DFT results

We ran PET-OMat-S (machine-learned potential) on Pd4In3Sn3 (P-1) and found that its transverse speed of sound in a polycrystal is 1.601 km/s and its elastic Debye temperature is 194.1 K.
When Cd3Be2Se4Te (Imm2) is calculated with r2SCAN, the transverse speed of sound in a polycrystal is 2.055 km/s and the elastic Debye temperature is 235.6 K.
We ran r2SCAN on OsPt4Ni3 (I4/mmm) and found that its transverse speed of sound in a polycrystal is 2.246 km/s and its elastic Debye temperature is 315.4 K.
When InSc3N4 (Imm2) (using the GaSc3N4 cell parameters) is calculated with r2SCAN, the transverse speed of sound in a polycrystal is 3.440 km/s and the elastic Debye temperature is 492.4 K.
We ran PET-OMAD-S (machine-learned potential) on BeZnGe2N4 (Aem2) and found that its transverse speed of sound in a polycrystal is 4.444 km/s and its elastic Debye temperature is 675.4 K.
When Be2Sn2P3As (C2) is calculated with r2SCAN, the transverse speed of sound in a polycrystal is 3.508 km/s and the elastic Debye temperature is 422.5 K.
When NiGeO3 (R32) (R32 chemical order, 88% hetero-pairs) is calculated with PET-OMat-S (machine-learned potential) (remark: not the ground state), the transverse speed of sound in a polycrystal is 4.057 km/s and the elastic Debye temperature is 628.1 K.
Measurements on PdTe (NiAs-type hexagonal, P63/mmc) find a Debye temperature of 213 K (single crystal, calorimetric, low-temperature specific heat). We ran r2SCAN on palladium monotelluride (PdTe) (F-43m) and found that its transverse speed of sound in a polycrystal is 0.687 km/s and its elastic Debye temperature is 78.03 K.